First-principles data

sphalerite-type cadmium telluride(110) surface, 4.6 Å film
functional: r²SCAN
remark: doubtful: it includes the strain energy of another functional's geometry
specific surface energy: 0.23 J/m²

W2MoN3 (space group P-6m2), (11-20) surface, 4.3 Å film
functional: r²SCAN
DOS within ~0.2 eV of E_F: 0.606 states/eV per atom

LiIO3 (space group P63)
functional: HSE
computed largest energy gap near the Fermi level: 5.003 eV
computed HOMO-LUMO gap: 5.003 eV
measured: band gap 4.0 eV (298 K)

Al2NP(11-20) surface (space group R3m, #160), 6.9 Å film
functional: HSE
computed direct band gap: 2.226 eV

ferroelectric orthorhombic hafnia(010) surface, 10.1 Å film
functional: GGA-PBEsol
CBM depth below vacuum: 3.62 eV
measured: HfO2 (phase not stated): electron affinity 2.7 eV

4H-GeC (space group P63mc), Bi substituting for Ge (site 2 of 2), under -2% of biaxial strain in the (0001) plane, 1 in 16
functional: GGA-PBEsol
lattice constant a: 3.157 Å
c-axis length: 10.86 Å
mean dopant-site bond length (CN = 4): 2.181 Å
ΔV_atom/V_atom: 1.861 %

Cr2VTe4 (chromium vanadium telluride) (space group C2/m, #12), (001) slab, 12.3 Å film
functional: GGA-PBE
net magnetization: 1.28 Bohr magnetons per atom

rhombohedral germanium selenide (space group R3m, #160)
functional: r²SCAN+rVV10
computed E_gap: 0.49 eV
measured: GeSe (Pnma): band gap 1.2 eV (optical)

InGaS3 (indium gallium sulfide) (space group R32, #155)
functional: PET-MAD-S 1.6 (machine-learned potential)
Voigt–Reuss–Hill shear modulus: 26.34 GPa
Hill-averaged Young's modulus: 71.84 GPa
stiffness matrix element C11: 138.3 GPa
stiffness matrix element C12: 81.31 GPa
stiffness matrix element C13: 54.64 GPa
stiffness matrix element C33: 135.8 GPa

Heusler Co2MnSi(110) surface, 3.9 Å film
functional: r²SCAN
DOS within ~0.2 eV of E_F: 0.713 states/eV per atom
degree of spin polarisation around E_F: -17.07 %
maximum atom-resolved spin moment: 3.534 Bohr magnetons

ordered InAl0.5Ga0.5O3 (space group R3, #146)
functional: GGA-PBEsol
hole conductivity effective mass (directional harmonic mean): 1.674 m₀
mixing enthalpy with respect to R3c InGaO3 and R3c InAlO3: 3.814 meV per atom

ordered ZnGe0.5Si0.5N2 (space group Pc, #7), neutral Zn vacancy (VZn) (site 1 of 2), 32-atom cell
functional: PBE+U
net magnetic moment of the simulation cell (spin only): 2 Bohr magnetons
maximum atom-resolved spin moment: 0.285 Bohr magnetons